Simulation summary

rhombohedral V2Mn3CoGa2 intermetallic [R3m] / MACE-MPA-0 (machine-learned potential) / volume: 12.3 Å³/atom
Mg2RhCuO6 [R3], +2% uniaxial strain along [11-20] / PBEsol / volume: 10.0 Å³/atom
rhombohedral VNi intermetallic [R-3m] / r2SCAN+rVV10 / volume: 11.7 Å³/atom
Ti3Co13 [P-6m2], at 8 GPa / PBEsol / volume: 10.6 Å³/atom
tetragonal barium manganese molybdenum oxide (Ba2MnMoO6) [P4/mmm] / MACE-MPA-0 (machine-learned potential) / volume: 14.3 Å³/atom [experimental value: Ba2MnMoO6 (Fm-3m): volume = 13.62 Å³/atom (diffraction)]
rhombohedral Ga3Cd2 intermetallic [R-3m] / MACE-MPA-0 (machine-learned potential) / volume: 21.3 Å³/atom
trigonal calcium magnesium copper arsenide (CaMgCu2As2) [P-3m1] / PBEsol / volume: 17.7 Å³/atom
tetragonal W2Fe6SiGe3 [I4mm], under biaxial strain of -2.4% in the (001) plane / r2SCAN / volume: 11.4 Å³/atom
cubic krypton [Fm-3m] / HSE06+D3 / volume: 55.9 Å³/atom
Mn2AlPt [P4/mmm] / AM05 (remark: not the ground state) / volume: 13.1 Å³/atom
YbBr2 [Pnnm] / PBEsol (remark: doubtful: two programs disagree under PBEsol) / volume: 30.7 Å³/atom [experimental value: volume = 33.46 Å³/atom (diffraction)]
tetragonal zirconium niobium silicide (Zr2NbSi2) [P4/mbm], uniaxial strain ε = -2.4% along [110] / SG4 / volume: 17.1 Å³/atom
tetragonal Lu4SnSiS2 [I-4m2] / MS-PBEl / volume: 22.6 Å³/atom
trigonal Sn2As2Te5 [P-3m1], under biaxial strain of -1% in the (0001) plane / rev-vdW-DF2 / volume: 29.6 Å³/atom
hexagonal Ba5Mg intermetallic [P-62m] / PBEsol / volume: 49.1 Å³/atom
cubic magnesium tin selenide (Mg2SnSe4) [Fd-3m] / r2SCAN / volume: 24.7 Å³/atom
tetragonal HfIr8 intermetallic [I4/mmm] / SG4 / volume: 14.6 Å³/atom
monoclinic PtPd2Zn6 intermetallic [C2/m], under biaxial strain of -0.75% in the (001) plane / HSE06 / volume: 14.3 Å³/atom
K2PbI4 [Imma] / PBEsol / volume: 41.5 Å³/atom
monoclinic BaTa2Se2S4 [Cm], pressurized to 0.5 GPa / PBEsol / volume: 26.8 Å³/atom
orthorhombic PbSnTeSe [Pmm2], uniaxial strain ε = -1.5% along [100] / r2SCAN / volume: 31.6 Å³/atom
orthorhombic Hf4Ti2SiGe3 [Amm2] / HSE06 / volume: 17.7 Å³/atom
orthorhombic Fe2Co2Ni3 intermetallic [Cmmm] / PBEsol / volume: 10.7 Å³/atom
rhombohedral In3Ga2AsSb4 [R3m], under biaxial strain of +1% in the (0001) plane / WC / volume: 31.9 Å³/atom